compound & symmetry & system & theory & remark & result & measured \\
\hline
In2GaAlO6 & R3 & -1.5% uniaxial strain along [1-100] & DFT-PBEsol & - & lattice constant a 5.159 Å; lattice constant c 13.64 Å; density 6.622 g/cm³; mean distance to the nearest neighbour 1.951 Å; shortest distance from Ga to its first shell of neighbours 1.935 Å; longest distance from Ga to its first shell of neighbours 2.109 Å & - \\
trigonal TiS₂ & P3̄m1, #164 & (0001) plane strained biaxially by +3%, remaining dimensions unchanged & DFT (LDA) & doubtful & density of states within about 0.2 eV of the Fermi level 0.169 states/eV per atom & - \\
InTe & P63/mmc & - & r2SCAN+D3(BJ) & - & volume 36.1 Å³ per atom & InTe (Fm-3m): volume 29.22 Å³/atom (diffraction) \\
HgPbF6 & P4/mmm & - & r2SCAN+rVV10 & - & density of states within about 0.2 eV of the Fermi level 0.131 states/eV per atom & - \\
orthorhombic SiSe2 & Ibam & +1.5% biaxial strain in the (001) plane, other dimensions held & CHGNet 0.3.0+D3(BJ) (machine-learned potential) & without LO-TO splitting & highest zone-center phonon frequency 415 cm⁻¹ & unstrained SiSe2 (bulk chain structure of edge-sharing tetrahedra, Ibam): highest zone-centre phonon 515 cm⁻¹ (Raman) \\
tetragonal BaSrTi₂O₆ & P4/mmm, #123 & (110) in-plane biaxial strain of +3.6% & DFT-PBEsol & - & lattice constant a 5.618 Å; lattice constant c 4.078 Å; density 5.385 g/cm³; mean distance to the nearest neighbour 2.144 Å; shortest distance from Ba to its first shell of neighbours 2.809 Å; longest distance from Ba to its first shell of neighbours 2.864 Å & - \\
InB3As4 & R3m & at 3 GPa & GFN1-xTB (tight binding) & - & volume 14.9 Å³ per atom & - \\
Fe4CoPdNi2 & P4/mmm & - & MACE-MPA-0 (machine-learned potential) & doubtful: it relaxed to a cell whose proportions differ from the given one's by over 8% & elastic constant C11 303.6 GPa; elastic constant C12 59.61 GPa; elastic constant C13 162.8 GPa; elastic constant C33 188.6 GPa; elastic constant C44 111.1 GPa & - \\
PdAuAg6 & P4/mmm & - & SevenNet-0 (machine-learned potential) & - & elastic constant C44 23.62 GPa; Poisson's ratio (Hill average) 0.417; longitudinal speed of sound in a polycrystal 3.348 km/s; transverse speed of sound in a polycrystal 1.265 km/s; elastic Debye temperature 163.9 K & - \\
L12 Ni₃Ge & - & P = 2 GPa & SCAN & - & volume 10.8 Å³ per atom & - \\
hexagonal Mo₃VTe₈ & P6̄m2, #187 & (0001) in-plane biaxial strain of +3% & rev-vdW-DF2 & - & strain normal to the (0001) plane -1.935 % & - \\
orthorhombic WTi₃O₈ & Cmmm, #65 & - & DFT-r2SCAN & - & net magnetic moment 0.16 μB per atom & - \\
cubic LiAg₂Pb & Fm3̄m, #225 & - & DFT-PBE & - & density 8.775 g/cm³; mean distance to the nearest neighbour 2.978 Å; lattice constant a 6.878 Å; mean distance from the Pb site to its 8 nearest neighbours 2.978 Å & - \\
monoclinic HfZr₂TiO₈ & Pm, #6 & (100) plane strained biaxially by -2.25%, remaining dimensions unchanged & DFT-PBEsol & doubtful & hole mass (harmonic mean over directions) 1.496 m_e & - \\
orthorhombic NbWV₂O₈ & Cmm2, #35 & spin-unpolarized & DFT (LDA) & - & density of states within about 0.4 eV of the Fermi level 0.572 states/eV per atom & - \\
Hf3TiSe8 & Pmm2 & - & DFT-PBE & doubtful: the gap is so narrow that the bands may be inverted & hole mass (harmonic mean over directions) 0.270 m_e & - \\
hexagonal CrSi₂ & - & P = 3 GPa & DFT-r2SCAN & - & calculated smallest direct gap 0.803 eV & CrSi2 (P6222) at ambient pressure: smallest direct gap 0.67 eV (optical absorption) \\
B2 RbCl & - & - & PET-OMat-S (machine-learned potential) & - & volume 32.1 Å³ per atom & RbCl (Fm-3m): volume 35.60 Å³/atom (diffraction) \\
hexagonal TaMoS₂Se₂ & P6̄m2, #187 & (0001) in-plane biaxial strain of -3% & PBE+D3(BJ) & - & density of states within about 0.2 eV of the Fermi level 0.604 states/eV per atom; energy relative to the unstrained cell 27.93 meV/atom; mean in-plane stress, positive in tension -7.563 GPa & - \\
monoclinic TiMoN₂O₂ & C2/m, #12 & (010) in-plane biaxial strain of -0.5% & GLLB-SC & - & mean electron effective mass 1.23 electron masses & - \\
hexagonal SnO₂ & P6₂22, #180 & - & mBJ & - & calculated smallest direct gap 3.797 eV & SnO2 (P42/mnm): band gap 3.6 eV (300 K, optical) \\
Ge3SiO8 & P2/m & +1% biaxial strain in the (100) plane & PET-MAD-S 1.6+D3(BJ) (machine-learned potential) & - & volume 9.0 Å³ per atom & - \\
monoclinic NbPtSe₂Te₂ & P2/m, #10 & P = 0.5 GPa & DFT (LDA) & - & density of states within about 0.2 eV of the Fermi level 0.737 states/eV per atom & - \\
orthorhombic Sr₂ZrTiO₆ & Pmm2, #25 & - & MACE-MPA-0 (machine-learned potential) & - & volume 13.8 Å³ per atom & - \\
tetragonal BaPbO₂S & P4/mmm, #123 & P = 4.5 GPa & DFT-PBE & - & lattice constant a 4.360 Å; lattice constant c 5.100 Å; density 6.998 g/cm³; mean distance to the nearest neighbour 2.435 Å; shortest distance from Pb to its first shell of neighbours 2.180 Å; longest distance from Pb to its first shell of neighbours 2.180 Å & - \\
monoclinic InSe & C2/m & - & r2SCAN+rVV10 & - & calculated band gap 0.91 eV & InSe (phase not stated): band gap 1.26 eV (direct) \\
SnSe₂ & - & 2D slab, +1.2% in-plane uniaxial strain perpendicular to the shortest lattice vector & DFT-PBE & - & electron affinity 5.32 eV & - \\
MnZn3SeTe3 & Amm2 & at 4 GPa & DFT-PBEsol & - & longest distance from Te to its first shell of neighbours 2.627 Å; change in volume -6.399 % & - \\
monoclinic Ge₂Si₄C & Cm, #8 & - & PET-OMAD-S (machine-learned potential) & without LO-TO splitting & highest zone-center phonon frequency 709 cm⁻¹ & - \\
trigonal GeSi₇C₈ & P3m1, #156 & -1.5% [0001] uniaxial strain & PET-OMat-S (machine-learned potential) & - & energy relative to the unstrained cell 3.953 meV/atom; uniaxial stress, positive in tension -7.920 GPa & - \\
rhombohedral CsScPBr & R3m, #160 & - & DFT-PBE & - & volume 30.3 Å³ per atom & - \\
rhombohedral Ag₂TaNbO₆ & R3, #146 & - & MACE-MPA-0 (machine-learned potential) & - & shear modulus (Hill average) 39.13 GPa; Young's modulus (Hill average) 106.2 GPa; elastic constant C11 201.9 GPa; elastic constant C12 103.2 GPa; elastic constant C13 82.69 GPa; elastic constant C33 177.0 GPa & - \\